Simulation summary

3R-BN
functional: r²SCAN
crystallographic density D$_{x}$: 2.22 g/cm³
energy above the lowest-energy combination of other phases: -1242 meV per atom
atomization energy per atom: 6.87 eV/atom
experiment: density = 2.25 g/cm³ (rhombohedral); BN (F-43m): cohesive energy = 6.76 eV per atom (with the zero-point energy taken out)

CsCl-type AlY
functional: r²SCAN
theoretical band gap: 0.00 eV

YCoGa5 (P4/mmm)
functional: r²SCAN, from the optical spectrum
plasma frequency ω$_{p}$ of the free electrons: 4.76 eV

Ru$_{2}$ThP$_{2}$ (P$\bar{3}$m1, no. 164)
functional: PBEsol, Reuss's bound at 300 K
PBEsol-calculated K$_{Reuss}$ at 300 K: 177.3 GPa

GaKSbH (Pmn2$_{1}$, no. 31)
functional: HSE06
ΔE$_{f}$: -0.38 eV/atom

Ca3IrC4 (Immm)
functional: r²SCAN
ΔE$_{f}$: -0.14 eV/atom

Ti$_{2}$CeO$_{6}$ (P$\bar{3}$1m, no. 162)
functional: r²SCAN
electronic part of the relative permittivity (ε$_{el}$): 6.48
minimum optical phonon frequency at q = 0: 25 cm⁻¹
highest Γ-point phonon frequency including LO–TO splitting: 725 cm⁻¹
width of the range with a negative dielectric constant within the 30–330 cm⁻¹ window: 81 cm⁻¹
ω$_{min}$ of the polar optical modes: 142 cm⁻¹

fluorite-type LaH$_{2}$ (Fm$\bar{3}$m, no. 225)
functional: r²SCAN
crystallographic density D$_{x}$: 5.15 g/cm³
energy above the lowest-energy combination of other phases: -17 meV per atom
atomization energy per atom: 3.60 eV/atom
DOS at the Fermi level: 0.30 per eV per atom
experiment: density = 5.14 g/cm³ (fcc)